Formula; Symmetry; System; Functional; Atomic volume [Å³/atom]; observed
monoclinic yttrium selenide Y5Se6; C2/m; -; DFT (r2SCAN); 26; -
Al4CON2; I-42m; -; DFT (r2SCAN); 11; -
monoclinic Al7BN8; Cm; -; DFT (r2SCAN); 10; -
hexagonal ordered Hf0.75Zr0.25N; P-6m2; -; DFT (r2SCAN); 12; -
orthorhombic Na-Ba-Ca compound NaBaCa; Imma; -; r2SCAN+rVV10; 49; -
chalcopyrite MgSnSb2; -; -; HSEsol; 34; -
V7Ga; I4/mmm; no spin; DFT (r2SCAN); 13; -
CeAg2Si2; I4/mmm; -; DFT (r2SCAN); 19; volume 19.19 Å³/atom (diffraction)
2H-niobium disulphide; -; -; rev-vdW-DF2; 20; -
chalcopyrite silver indium telluride; -; -; r2SCAN+rVV10; 34; volume 33.02 Å³/atom (diffraction)
monoclinic indium titanium oxide In4TiO8; C2/m; -; hybrid DFT (HSE06); 14; -
LiZn2AlSe4; I-42m; -; DFT (r2SCAN); 23; -
cubic Sc3SbO; Pm-3m; -; r2SCAN+rVV10; 17; -
monoclinic RbNb(PO4)2; C2/m; -; hybrid DFT (HSE06); 16; -
tetragonal Pd-Pt compound Pd5Pt4; I4/mmm; -; DFT (r2SCAN); 15; -
LiNbO3-type LiOsO3; R3c; -; DFT (r2SCAN); 10; -